Simulation summary

CsKO (P21/c) was studied in DFT-r2SCAN, where its E_f equals -1.09 eV/atom.

Mn2ON (P4/mmm) was studied in DFT-r2SCAN, where its E_f equals -1.18 eV/atom.

Within r2SCAN+rVV10, CaAl2Te4 (P4/nbm) is found to have an E_f of -0.92 eV/atom.

CsCu2Br3 (Cmcm) was studied in r2SCAN+rVV10, where its E_f equals -0.93 eV/atom.

Within r2SCAN+rVV10, Hg2NbS2 (Cmc21) is found to have an E_f of -0.77 eV/atom.

Within DFT-r2SCAN, Zr3HgN (Pm-3m) is found to have an E_f of -0.94 eV/atom.

CdZn4S5 (P3m1) was studied in DFT-r2SCAN, where its E_f equals -0.92 eV/atom.

Within r2SCAN+rVV10, CsTi2As2H (P4/mmm) is found to have an E_f of -0.78 eV/atom.

YSnSbO6 (Pna21) was studied in DFT-HSE06, where its E_f equals -2.20 eV/atom.

In experiments on K2O (Fm-3m), the formation enthalpy is -363 kJ/mol (cubic). antifluorite potassium oxide was studied in DFT-HSE06, where its E_f equals -0.97 eV/atom.

Within DFT-r2SCAN, TaWAs2 (P-6m2) is found to have an E_f of -0.24 eV/atom.

Experimentally, WO3 (P21/c) has a formation enthalpy of -842.9 kJ/mol. hexagonal tungsten trioxide (P6/mmm) was studied in r2SCAN+U, where its E_f equals -2.16 eV/atom.